## γ''-iron mononitride, (110) surface, 9.0 Å slab
DFT (PBE) results
remark: doubtful
work function φ: 5.04 eV

## cubic nickel diarsenide, (001) surface, 5.8 Å slab
r2SCAN meta-GGA results
work function φ: 4.90 eV

## epsilon-iron monosilicide (#198), (001) surface, 6.6 Å slab
optB88-vdW results
remark: doubtful
work function φ: 4.85 eV

## ZrMoN2 (P-6m2), (11-20) surface, 5.5 Å film
DFT (PBE) results
work function φ: 3.29 eV

## trigonal TiS2 (titanium disulfide) (#164), free-standing 2D crystal, 2-layer
RPBE results
work function φ: 5.70 eV

## orthorhombic InSb (indium antimonide) (#59), (010) surface, 15.2 Å slab
DFT (PBE) results
work function φ: 4.26 eV
observed: InSb (F-43m): work function 4.77 eV (300 K, photoelectric emission)

## hexagonal HfMg (#187), (11-20) surface, 4.6 Å slab
DFT (PBE) results
work function φ: 3.46 eV

## trigonal EuCd2As2 (#164), (0001) surface, 14.2 Å slab
DFT (PBEsol) results
work function φ: 3.37 eV

## BeZrB, (11-20) film, about 8 Å thick (on the ordered crystal's own axes), with Ti for the outermost Be
DFT-LDA results
work function φ: 3.80 eV

## Mo (molybdenum), (110)-cut slab, thickness of about 9 Å, with substitution of the outermost Mo by Fe
DFT (PBEsol) results
work function φ: 4.39 eV

## Si2CGe (P3m1), (11-20) surface, 3.5 Å film
DFT (PBEsol) results
work function φ: 4.57 eV

## monoclinic PdTiMoS6 (#8), free-standing 2D crystal, 2-layer
PBE+D3(BJ) results
remark: doubtful
work function φ: 5.62 eV

## C (Fmmm), sheet, 1 layer
r²SCAN+rVV10 results
work function φ: 4.28 eV
observed: C (graphene, P63/mmc): work function 4.6 eV (monolayer)

## monoclinic MgCdZnO3 (#11), (100) surface, 16.4 Å slab
BLYP results
work function φ: 4.64 eV

## V2Cl3Br3, sheet
WC results
remark: doubtful
work function φ: 5.72 eV

## MnP-type WP (Pnma), (100) surface, 5.7 Å film
DFT (PBEsol) results
work function φ: 5.11 eV

## B2 CoTi, (110) surface, 12.7 Å slab
DFT (PBE) results
work function φ: 4.11 eV

## rhombohedral VWCN (#160), (11-20) surface, 6.1 Å slab
DFT (PBEsol) results
work function φ: 4.53 eV

## monoclinic NiCuSe2S2 (#10), (110) surface, 11.6 Å slab
DFT (PBEsol) results
work function φ: 5.01 eV

## orthorhombic HfTa2C3 (#71), (001) surface, 19.2 Å slab
DFT (PBE) results
work function φ: 4.19 eV

## monoclinic Fe2Ni3 (#12), (100) surface, 3.6 Å slab
DFT (PBE) results
work function φ: 4.53 eV

## rhombohedral SbInSeTe2 (#160), free-standing 2D crystal, 3-layer
PBE+D3(BJ) results
remark: doubtful
work function φ: 4.22 eV

## pyrite-type copper disulfide, (001) surface, 8.7 Å slab
r²SCAN+D4 results
work function φ: 5.34 eV

## orthorhombic WGeSi (#63), (001) surface, 4.6 Å slab
DFT (PBE) results
work function φ: 4.70 eV

## CdAl (R-3m), (10-10) surface, 4.3 Å film
PBEsol+D3(BJ) results
work function φ: 4.16 eV

## rutile-type palladium(II) fluoride, (001) surface, 6.9 Å slab
DFT (PBEsol) results
work function φ: 5.46 eV

## rhombohedral ZrTaB2 (#166), (10-10) surface, 4.8 Å slab
DFT (PBE) results
work function φ: 4.43 eV

## β-tungsten, (001) surface, 3.1 Å slab
DFT (PBE) results
work function φ: 3.89 eV
observed: W (Im-3m): work function 4.5 eV (single crystal, (001) face, photoemission)

## B20 rhodium germanide (#198), (001) surface, 4.9 Å slab
DFT (PBEsol) results
work function φ: 4.56 eV

## orthorhombic FeCoN (#31), (100) surface, 4.2 Å slab
DFT (PBE) results
work function φ: 4.53 eV

## Gd2BiO2 (I4/mmm), (101) surface, 3.7 Å film
DFT (PBEsol) results
work function φ: 3.44 eV

## hexagonal NbSe2 (niobium diselenide) (#194), free-standing 2D crystal, 1L
PBE+D3(BJ) results
work function φ: 5.50 eV
observed: NbSe2 (P63/mmc): work function 5.9 eV